Measurements on unstrained Si (diamond cubic, Fd-3m) find a highest zone-centre phonon of 520 cm⁻¹ (single crystal, micro-Raman).
Q: What does modified Tersoff (force field) give for BC8 Si ([001] axis strained uniaxially by +1.5%) (remark: without LO-TO splitting)?
A: The highest-frequency Γ mode without LO–TO splitting is 516 cm^-1.

Task: estimate the MEAM (force field) result for FeSi-type PdAl (+1.5% [110]/[001] shear strain).
Answer: lowest zone-centre optic mode frequency (negative when imaginary) 92.40 cm^-1